First-principles data

NaB3 (P4/mbm, #127) | an optimally tuned hybrid (PBE-based) | calculated excess of the least direct gap over the band gap, by the optimally tuned hybrid 0.00 eV | tuned share of exact exchange at short range 26.5 % | spread of the Wannier function that it's tuned on 2.09 Å²
Sr3Bi2O (Pbam) | r2SCAN meta-GGA | shear modulus 21 GPa | Young's modulus 52 GPa
L12 TiZn3 | r2SCAN meta-GGA | density 6.92 g/cm³ | energy above competing phases 1 meV/atom | cohesive energy 2.49 eV/atom | states at Fermi level 0.62 per eV per atom
Co13Au2 (P-1, #2) | r2SCAN meta-GGA | largest atomic moment 2.09 μB | magnetisation 1.65 T | size of the spin polarisation at Fermi level 67 % | lead of parallel spins over the best other order 63 meV per magnetic atom
MgGeO3 ilmenite | HSE06 hybrid DFT | calculated least direct gap 6.04 eV; vs measured: MgGeO3 (Pbca): optical gap = 5.68 eV (polycrystal, 295 K, diffuse reflectance)
IrAl31Sb8As24 (R3m, #160) | r2SCAN+rVV10 | largest atomic moment 0.63 μB | magnetisation 0.00 T | lead of parallel spins over the best other order -14 meV per magnetic atom
ordered In0.5Al0.5Sb (P-4m2, #115) | DD-RSH-CAM with spin-orbit coupling | calculated band gap 1.12 eV
LiTi3S6 (P-3m1) | r2SCAN+rVV10 | net moment 0.00 μB/atom
olivine-type Mg2SiS4 (Pnma, #62) | G₀W₀@r2SCAN | calculated least direct gap by G0W0 with spin-orbit coupling 4.94 eV | calculated excess of the least direct gap over the band gap by G0W0 with spin-orbit coupling 0.00 eV
MnP-type NiSi (Pnma, #62) | GGA-PBEsol | energy of formation -0.59 eV/atom; vs measured: formation enthalpy = -86.3 kJ/mol, or -0.447 eV/atom
PbZrO3 (Pbam), Bi on Zr's site | r2SCAN, against HSE06's band edges | defect's donor level, below the conduction-band bottom 2.44 eV | defect's acceptor level, above the valence-band top 1.42 eV | defect's deepest level, from the nearer band edge 1.42 eV
HoGa2 (P6/mmm, #191) | r2SCAN, harmonic | lowest optical phonon at Γ (negative if imaginary) by r2SCAN 37 cm⁻¹ | highest phonon at Γ without the LO shift by r2SCAN 280 cm⁻¹ | lowest phonon among the waves that double the cell (negative if imaginary) by r2SCAN 47 cm⁻¹ | most imaginary phonon (negative, or 0 if there is none) by r2SCAN 0 cm⁻¹ | top of the phonon spectrum by r2SCAN 285 cm⁻¹ | mean phonon frequency by r2SCAN 138 cm⁻¹
Rb2Cu2ZrTe4 (C222), neutral Cu vacancy | r2SCAN+rVV10 | change of the net moment by a vacancy 0.00 μB
Al8BiAs7 (F-43m, #216) | r2SCAN meta-GGA | density 4.12 g/cm³ | energy above competing phases 36 meV/atom | cohesive energy 3.71 eV/atom
Ba4Lu6O13 (Iba2, #45), point defect Vac_O^0 | r2SCAN meta-GGA | change of the net moment by a vacancy 0.00 μB
Bi2O2S (Pnnm, #58) | HSE06 hybrid DFT | calculated least direct gap 2.10 eV | calculated band gap with spin-orbit coupling 1.28 eV | density 8.95 g/cm³ | energy above competing phases 0 meV/atom
Gd3BiO3 (C2/m, #12) | r2SCAN meta-GGA | largest atomic moment 6.86 μB | magnetisation 0.00 T | lead of parallel spins over the best other order -9 meV per magnetic atom
brown phase BaNd2CuO5 | HSE06 hybrid DFT (remark: 4f levels left out) | calculated least direct gap 3.88 eV | calculated band gap with spin-orbit coupling 3.59 eV
BaPb3Te4 (Cmmm, #65), point defect Vac_Pb^0 | r2SCAN+rVV10 | change of the net moment by a vacancy 0.00 μB
MnGaAl2 (I4/mmm, #139) | r2SCAN meta-GGA | shear modulus 55 GPa | Young's modulus 136 GPa
Sc3Zn2Al (Cmmm, #65) | r2SCAN meta-GGA | net moment 0.00 μB/atom
AuZn3 (P63/mmc, #194), (11-20) slab | r2SCAN meta-GGA | surface energy 0.82 J/m2
Ca2LaHg3 (Cmmm, #65) | r2SCAN meta-GGA | volume 27.7 Å³/atom
Zr3Ti2Al3 (P63/mcm, #193), (11-22) slab | r2SCAN meta-GGA | work function 3.78 eV